Calculations on Ag2ZnSiO4 (Pc) (+1.5% biaxial strain in the (001) plane) with r2SCAN+SOC yield a theoretical min. direct gap of 1.010 eV.
With GW (G0W0@r2SCAN), we obtain for tetragonal Mg5CdZn2O8 (P4/mmm) (under 10 GPa) a theoretical min. direct gap of 5.319 eV.
Calculations on rhombohedral MgCN2 (R-3m) (-0.5% isotropic strain within the (11-20) plane) with DFT-HSE06 yield a theoretical min. direct gap of 5.883 eV, a strain-induced change in total energy of 0.581 meV per atom and an average of the two in-plane principal stresses (tension taken as positive) of -1.514 GPa.
In the lab, MoO3 (orthorhombic alpha-MoO3, Pnma) shows a smallest direct gap of 3.2 eV (nanostructure, diffuse reflectance spectroscopy). With DFT-r2SCAN, we obtain for β′-MoO3 (P21/c) (+2% biaxial strain in the (001) plane, other dimensions held) a theoretical min. direct gap of 1.723 eV.
With DFT-PBEsol, we obtain for monoclinic Sc2AgP2O (C2/m) (cell parameters taken from La2AgP2O) a theoretical min. direct gap of 0.208 eV.
Calculations on tetragonal Mg2AgAlSe4 (I-42m) with DFT-r2SCAN yield a theoretical min. direct gap of 2.462 eV.
Calculations on triclinic Ba4Y3BiO10 (P1) with HISS yield a theoretical min. direct gap of 4.926 eV.
Calculations on 2H-BaNiO3 (uniaxial strain ∥ [0001]: -3%, transverse dimensions constant) with HISS+SOC yield a theoretical min. direct gap of 3.873 eV, a strain-induced change in total energy of 12.06 meV per atom and a uniaxial stress σ (positive in tension) of -10.18 GPa.
Measurements on YTaN2O (alloy, Pnma) find a band gap of 2.1 eV (diffuse reflectance). Calculations on orthorhombic YTaN2O (Fmm2) with B3PW91 yield a theoretical min. direct gap of 3.203 eV.
Calculations on orthorhombic Ca2PtO4 (Pbam) with vdW-DF-cx yield a theoretical min. direct gap of 1.290 eV.
With evGW0@r2SCAN, we obtain for orthorhombic SrTiSi2O7 (Cmcm) (uniaxially strained by +1.5% along [001]) a theoretical min. direct gap of 7.665 eV.
Calculations on tetragonal CaGaAlS4 (P4/nbm) with DD-r2SCANH yield a theoretical min. direct gap of 4.483 eV.